Computed values

Compound & Symmetry & System & Method & Remark & Computed energy gap [eV] & lab value \\
\hline
coronene & P2$_1$/c, No. 14 & at 2 GPa & SCC-DFTB+LJ (tight binding) & - & 2.7 & C24H12 (P21/c): optical gap 2.8 eV (film, 100 nm, electron energy-loss spectroscopy) \\
Pt$_5$CuP & P4/mmm, No. 123 & - & HSE06 & - & 0.0 & - \\
Ga$_2$AlN$_3$ & P3m1, No. 156 & -2% biaxial strain in the (0001) plane & PBEsol & - & 2.4 & Ga2AlN3 (alloy, P63mc): band gap 4.09 eV (film, photoluminescence peak) \\
Mo$_6$RhPd & Pm$\bar{3}$, No. 200 & - & HSE06 & - & 0.0 & - \\
GeSi$_3$O$_8$ & P2/m, No. 10 & - & PBEsol & - & 3.7 & - \\
MnCo$_3$Al$_2$ & P$\bar{3}$m1, No. 164 & +1.5% uniaxial strain along [0001] & PBEsol & - & 0.0 & - \\
Au4In & Imma & - & r2SCAN & - & 0.0 & - \\
Al$_2$GeS & I$\bar{4}$2d, No. 122 & at 4 GPa & evGW0@PBEsol & - & 1.7 & - \\
Bi2RuFeO6 & P4/mmm & - & HSE12s & - & 0.0 & - \\
Nb$_4$V$_2$Mo$_3$ & P$\bar{3}$m1, No. 164 & - & HSE06 & - & 0.0 & - \\
vanadium(V) sulfide & P2$_1$/m, No. 11 & - & HSE06+D3(BJ) & doubtful & 0.4 & - \\
VCu$_8$ & I4/mmm, No. 139 & - & PBEsol & - & 0.0 & - \\
Ba2Sr2Se3Te & Pmmm & -2% biaxial strain in the (001) plane & HSE06 & - & 2.5 & - \\
CdMg$_4$Se$_3$Te$_2$ & Cm, No. 8 & - & AM05 & - & 1.7 & - \\
Ti$_4$AlN$_3$ MAX phase & - & - & LDA+U & - & 0.0 & band gap 0 eV (a metal, no gap) \\
dicalcium manganate & I4/mmm, No. 139 & - & HSE06 & not the ground state & 1.3 & - \\
C$_4$H$_4$As$_8$ & P2$_1$/c, No. 14 & - & HSE06+D3(BJ) & - & 0.8 & - \\
Ti$_3$Ru$_2$Ir & I4/mmm, No. 139 & +2.4% biaxial strain in the (001) plane, other dimensions held & PBEsol & - & 0.0 & - \\
Ti$_5$Mo$_3$ & P4/mmm, No. 123 & - & LAK & - & 0.0 & Ti0.625Mo0.375 (alloy, bcc, Im-3m): band gap 0 eV (a metal, no gap) \\
LaAu$_2$Li$_2$ & I4/mmm, No. 139 & - & TM & - & 0.0 & - \\
TaNb2Ni2Al7 & Cm & - & HSE06 & - & 0.0 & - \\
Lu2Si2O7 & C2/m & +1.12% shear strain between [001] and [010] & DD-RSH-CAM+SOC & - & 8.7 & unstrained Lu2Si2O7 (C2/m): optical gap 7.15 eV (10 K, exciton peak in synchrotron VUV luminescence excitation) \\
Rb2CdGeSe4 & I-4 & +1.5% shear strain between [100] and [001] & GW (G₀W₀@r2SCAN) & - & 3.0 & - \\
C$_6$H$_4$N$_2$Se & P2$_1$/c, No. 14 & at 3 GPa & DD-RSH-CAM & - & 5.2 & - \\
bromoform (CHBr3) & P63 & at 8 GPa & PBE0 & - & 5.1 & - \\
VSeS & R$\bar{3}$m, No. 166 & - & MS-B86bl & - & 0.0 & - \\
Ti$_2$Se$_3$ & R$\bar{3}$m, No. 166 & - & HSE06 & - & 0.0 & - \\
CuAg$_{2}$PTe$_{4}$ & I$\bar{4}$ & - & N12-SX & - & 0.5 & - \\
SbAs3Te6 & P21/m & +2.4% biaxial strain in the (001) plane & HSE06 & - & 0.6 & - \\
La2NiO4 & I4/mmm & +4.5% uniaxial strain along [001] & PBEsol+DMFT & not the ground state & 0.6 & unstrained La2NiO4 (K2NiF4 type, I4/mmm): band gap 4.0 eV \\
TaMnPd$_6$ & P4/mmm, No. 123 & - & OFR2 & - & 0.0 & - \\
monoclinic yttrium sesquioxide & C2/m, No. 12 & - & r2SCAN & - & 4.6 & Y2O3 (Ia-3): band gap 5.6 eV (approximate value) \\